Simulation summary

ZrGeO4 (zirconium germanate) (space group I4_1/a, tetragonal), at 10 GPa
functional: DFT (PBEsol)
lattice parameter a: 4.812 angstrom
lattice parameter c: 10.35 angstrom
calculated density: 6.315 g/cm³
mean nearest-neighbor separation: 1.823 angstrom
shortest Zr–neighbor distance in the first coordination shell: 2.118 angstrom
longest Zr–neighbour distance in the first coordination sphere: 2.216 angstrom
observed: ZrGeO4 (scheelite type, I41/a) at ambient pressure: a = 4.87, c = 10.57 Å

YAlC (space group Cmcm, orthorhombic)
functional: OFR2
enthalpy of formation: -0.56 eV per atom

Rb2KTeH (space group P4/mmm, tetragonal), ε_[100] = +1%, uniaxial
functional: DFT (PBEsol)
remark: without LO-TO splitting
highest phonon wavenumber at q = 0 (without LO–TO splitting): 692 cm^-1

NiPtPb2 (space group P-3m1, trigonal)
functional: HSE06 hybrid DFT
calculated VBM–CBM gap: 0.00 eV

Ta3W2Ti (space group P4/mmm, tetragonal)
functional: EAM (force field)
G_Hill: 82.95 GPa
modulus of elasticity (Hill average): 218.6 GPa
elastic constant C11: 283.0 GPa
elastic constant C12: 161.1 GPa
elastic constant C13: 162.5 GPa
elastic constant C33: 260.3 GPa

ordered W0.5Mo0.5SiC2 (space group P3m1, trigonal), ε_[0001] = +1%, uniaxial
functional: PET-OMat-S (machine-learned potential)
softest optical mode frequency at q = 0 (negative if unstable): 51.58 cm^-1

MoPt2-type VPt2, biaxial ε_∥ = -1.5%, (010) plane
functional: DFT (PBEsol)
density of electronic states g(E) within roughly 0.2 eV on either side of the Fermi level: 0.646 states/eV per atom
average Fermi velocity: 4.987 10⁵ m/s
E_strained − E_unstrained: 7.545 meV/atom
average in-plane stress (tensile positive): -5.775 GPa

ordered Hg0.5Zn0.5S0.25Te0.75 (space group Pm, monoclinic)
functional: DFT-LDA
V/N: 27.6 Å3/atom

Cs2SiS3 (space group C2/m)
functional: r2SCAN meta-GGA
softest optical mode frequency at q = 0 (negative if unstable): 28.98 cm^-1
mean high-frequency relative permittivity: 3.270
static refractive index n(0) averaged over directions: 1.808

Cd3Se2Te (space group Imm2, orthorhombic)
functional: DFT (PBEsol)
softest optical mode frequency at q = 0 (negative if unstable): 35.59 cm^-1

NaH3N3C3O3Cl (space group R3m, rhombohedral), ε_biax = -2.25% in the (0001) plane, all other strains zero
functional: DFT (PBEsol)
remark: without LO-TO splitting
highest phonon wavenumber at q = 0 (without LO–TO splitting): 3097 cm^-1

CaIn2Te4 (space group Cccm, orthorhombic)
functional: DFT (PBEsol)
incompressibility: 28 GPa

Ta2TiNb3 (space group R-3m)
functional: DFT (PBEsol)
density of electronic states g(E) within roughly 0.2 eV on either side of the Fermi level: 1.080 states/eV per atom
G_Hill: 55.05 GPa
modulus of elasticity (Hill average): 150.0 GPa
elastic constant C11: 272.2 GPa
elastic constant C12: 151.8 GPa
elastic constant C13: 140.8 GPa

ScSI (space group R-3m, rhombohedral), lattice fixed to that of YSI
functional: r2SCAN+D3(BJ)
calculated VBM–CBM gap: 2.07 eV

SiO2 (space group C2221), +2.4% shear strain between [100] and [010]
functional: DD-r2SCANH
calculated direct band gap: 10.57 eV
observed: unstrained SiO2 (P42/mnm): optical gap = 8.75 eV (single crystal, 290 K, optical absorption threshold)

wurtzite cadmium selenide (space group P6_3mc, hexagonal), biaxial ε_∥ = -0.5%, (0001) plane
functional: WC
calculated VBM–CBM gap: 0.51 eV
observed: unstrained CdSe (hexagonal, P63mc): band gap = 1.8 eV

RbInO2 (space group R-3m, rhombohedral), ε_[0001] = +3%, uniaxial
functional: DFT (PBEsol)
E_strained − E_unstrained: 6.056 meV/atom
uniaxial normal stress (compression negative): 4.501 GPa

RuPt (space group Pmma)
functional: PET-OMat-S (machine-learned potential)
highest zone-center phonon frequency of the computed cell: 209.5 cm^-1

PbZnSnTe3 (space group Imm2, orthorhombic), lattice fixed to that of PbCdSnTe3
functional: HSE06 hybrid DFT
density of electronic states g(E) within roughly 0.2 eV on either side of the Fermi level: 0.076 states/eV per atom

Cu2TeBr6 (space group R-3, rhombohedral)
functional: DFT-LDA
enthalpy of formation: -0.59 eV per atom

BeCd2STe2 (space group Cm, monoclinic)
functional: DFT (PBEsol)
calculated direct band gap: 1.012 eV

SrMgZnN2 (space group I4mm, tetragonal)
functional: DFT-LDA
V/N: 15.4 Å3/atom

BaGa2Te4 (space group Cccm)
functional: r2SCAN meta-GGA
calculated VBM–CBM gap: 0.93 eV

Ca2Y4SO7 (space group R3m)
functional: SevenNet-0 (machine-learned potential)
remark: without LO-TO splitting
highest phonon wavenumber at q = 0 (without LO–TO splitting): 496 cm^-1